crystal	space group	system	measured	functional	remark	result
Be4CuCd	F-43m	-	-	DFT (PBE)	-	volume per atom 10.5 Å³/atom
M-type LuTaO4	C2/c	-	-	DFT (PBE)	-	formation enthalpy -3.29 eV per atom
Ga2SeS	-	atomically thin sheet, bilayer, parallel stacking, Se over S	-	DFT-LDA	doubtful	ionisation energy 6.08 eV
Zn2SSe	P-4m2	-	-	DFT (PBE)	doubtful: it includes the strain energy of another functional's geometry	formation enthalpy -0.76 eV per atom
LaYLuAlO6	R3	superlattice with 2/2 periodicity	-	DFT (PBEsol)	-	volume per atom 13.2 Å³/atom
Sn2GeSiO8	Pm	-	-	DFT (PBEsol)	-	formation enthalpy -1.91 eV per atom
Zr2SO	P-6m2	-	-	MACE-MPA-0+D3(BJ) (machine-learned potential)	-	volume per atom 15.5 Å³/atom
SnPbSeTe	P4/mmm	-	-	DFT (PBE)	-	computed band gap 0.00 eV
In2GaAlP4	Pmm2	-	Al0.25Ga0.25In0.5P (alloy, F-43m): band gap = 2.25 eV (disordered alloy, at direct-indirect crossover composition)	PBE0@PBE	-	computed band gap 2.86 eV
Ag4CoCuSn2	Pm	superlattice with 1/1 periodicity	-	DFT (PBEsol)	-	formation enthalpy 0.10 eV per atom
Hf2SiGeO8	I-4	-	-	DFT (PBEsol)	-	formation enthalpy -3.00 eV per atom
Cd2MgZnS2Se2	P3m1	superlattice with 3/3 periodicity	-	DFT (PBEsol)	-	electron effective mass m* 0.13 m0
Cd2AsCl	P3m1	-	-	DFT (PBE)	-	a-axis lattice constant 4.495 Å; lattice parameter c 7.073 Å; ρ 4.498 g/cm3; mean distance to the closest neighbouring atom 2.641 Å; avg. distance from As to its 4 NNs 2.594 Å
HCdOBr	P63mc	-	-	DFT (PBEsol)	-	electron effective mass m* 0.24 m0
SnTe2	-	atomically thin sheet	-	PBE+D3(BJ)	-	a-axis lattice constant 4.055 Å; mean distance to the closest neighbouring atom 2.953 Å; thickness excluding van der Waals radii 3.599 Å
rock-salt ScN	Fm-3m	-	density = 4.21 g/cm³ (B1), a = 4.5 Å (rock salt)	DFT (PBE)	-	ρ 4.266 g/cm3; mean distance to the closest neighbouring atom 2.256 Å; a-axis lattice constant 4.511 Å; avg. distance from Sc to its 6 NNs 2.256 Å